{"formula": "CaSn2N2", "sg": "P-3m1", "xc": "HSE", "calculated minimum direct band gap [eV]": 2.11}
{"formula": "AlSbO4", "sg": "I41md", "xc": "r²SCAN", "magnetic moment [μ_B/atom]": 0.00}
{"formula": "diamond cubic Si", "sg": "Fd-3m", "experiment": "volume = 20.02 Å³/atom (diffraction)", "xc": "r²SCAN", "atomic volume [Å^3/atom]": 20.2}
{"formula": "La2TiTeS4", "sg": "Pnma", "xc": "the study of doping limits (r2SCAN+rVV10, against HSE06's band edges)", "lowest Fermi level attainable by p-type doping, referenced to the VBM [eV]": 0.66, "n-type dopability limit below the conduction-band minimum (CBM) [eV]": 0.12}
{"formula": "zinc beryllium oxide ZnBe2O3", "sg": "Cmc2_1", "xc": "HSE", "K_HSE06 [GPa]": 196, "G_HSE06 [GPa]": 111, "elastic modulus E at the HSE06 level [GPa]": 281}
{"formula": "KIO3", "sg": "R3c", "experiment": "KIO3 (P1): volume = 17.76 Å³/atom (diffraction)", "xc": "r²SCAN", "atomic volume [Å^3/atom]": 17.7}
{"formula": "palladium telluride Pd3Te2", "sg": "Cmcm", "xc": "r²SCAN", "ΔEf [eV/atom]": -0.34}
{"formula": "Th-Ir compound ThIr2", "sg": "Fd-3m", "experiment": "formation enthalpy = -234 kJ/mol (give or take 0.035, by high-temperature direct synthesis calorimetry)", "xc": "r²SCAN", "ΔEf [eV/atom]": -0.86}
{"formula": "fluorite-type Al2Cu(110) slab", "sg": "Fm-3m", "xc": "r²SCAN", "work function φ [eV]": 4.60}
{"formula": "tetragonal TaYO4", "sg": "I4_1/a", "experiment": "TaYO4 (phase not stated): optical gap = 5.1 eV (absorbance spectrum)", "xc": "HSE", "calculated E_gap [eV]": 6.07}
{"formula": "sodium platinum oxide Na2PtO2", "sg": "Immm", "xc": "GW (G0W0 from r2SCAN)", "calculated E_gap [eV]": 3.62}
{"formula": "magnesium platinum silicide Mg2PtSi", "sg": "P6_3/mmc", "experiment": "volume = 16.73 Å³/atom (diffraction)", "xc": "r2SCAN+rVV10", "atomic volume [Å^3/atom]": 16.7}
{"formula": "Pd9B", "sg": "P-31m", "xc": "GGA-PBEsol", "atomic volume [Å^3/atom]": 13.9}
{"formula": "Mg-Pt-In compound MgPtIn", "sg": "P-62m", "case": "(11-21) surface", "xc": "learned potential, on a structure that it relaxed and DFT didn't", "ΔE_ads of H* (MLFF energy, MLFF-optimised geometry) [eV]": -0.16, "CH3 adsorption energy from relaxation with a machine-learned potential [eV]": 0.79, "difference in adsorption energies (H minus CH3) from geometry optimisation with a machine-learned force field [eV]": -0.94}
{"formula": "Y2NiRh", "sg": "Fm-3m", "xc": "r²SCAN", "ΔEf [eV/atom]": -0.59}
{"formula": "lutetium indium fluoride LuInF6", "sg": "R-3", "case": "(01-12) surface, atoms: as cut, against: GaAs", "xc": "r2SCAN+rVV10", "ionization potential (same functional as the slab calculation) [eV]": 10.90, "E_vac − E_CBM with the slab's XC functional [eV]": 5.36, "barrier for electrons from GaAs by the slab's functional [eV]": -1.27, "barrier for holes from GaAs by the slab's functional [eV]": 5.77, "limiting barrier from GaAs by the slab's functional [eV]": -1.27}